{"compound": "Al3Sb2As", "space_group": "P3m1", "system": "Sn substituting for Al (next to 1 As and 3 Sb), 1 in 12", "method": "r2SCAN+rVV10", "calculated maximum bandgap in the neighbourhood of the Fermi energy [eV]": 0.684, "calculated HOMO-LUMO gap [eV]": 0.000}
{"compound": "MgZn5O6", "space_group": "P3m1", "system": "neutral missing O atom (V_O) (site 1 of 6), supercell size: 36 atoms", "method": "HSE06@PBE", "calculated maximum bandgap in the neighbourhood of the Fermi energy [eV]": 2.054, "calculated HOMO-LUMO gap [eV]": 2.054}
{"compound": "SnSi5Ge6", "space_group": "Cm", "system": "neutral Sn-on-Ge antisite (Sn_Ge) (site 5 of 6), supercell size: 36 atoms", "method": "GGA-PBEsol", "calculated maximum bandgap in the neighbourhood of the Fermi energy [eV]": 0.273, "calculated HOMO-LUMO gap [eV]": 0.273}
{"compound": "Ga4Te2SeS", "space_group": "P3m1", "system": "neutral S-on-Se antisite (S_Se), supercell size: 32 atoms", "method": "HSE06@PBE", "calculated maximum bandgap in the neighbourhood of the Fermi energy [eV]": 0.545, "calculated HOMO-LUMO gap [eV]": 0.545}
{"compound": "InAl3N4", "space_group": "P3m1", "system": "neutral missing N atom (V_N) (site 2 of 4), supercell size: 32 atoms", "method": "GGA-PBE", "calculated maximum bandgap in the neighbourhood of the Fermi energy [eV]": 1.073, "calculated HOMO-LUMO gap [eV]": 0.000}
{"compound": "GaAlSb2", "space_group": "R3m", "system": "Zn substituting for Ga, 1 in 7", "method": "DFT-LDA", "calculated maximum bandgap in the neighbourhood of the Fermi energy [eV]": 0.432, "calculated HOMO-LUMO gap [eV]": 0.000}
{"compound": "GaAl2N3", "space_group": "P-3m1", "method": "HSE", "calculated maximum bandgap in the neighbourhood of the Fermi energy [eV]": 4.310, "calculated HOMO-LUMO gap [eV]": 4.310, "lab value": "GaAl2N3 (alloy, P63mc): band gap = 4.87 eV (film, optical transmittance and reflectance)"}
{"compound": "MgPb2S2Se", "space_group": "C2/m", "system": "Sb-for-Mg substitution (Sb_Mg), 1 out of 5", "method": "GGA-PBE", "calculated maximum bandgap in the neighbourhood of the Fermi energy [eV]": 0.364, "calculated HOMO-LUMO gap [eV]": 0.000}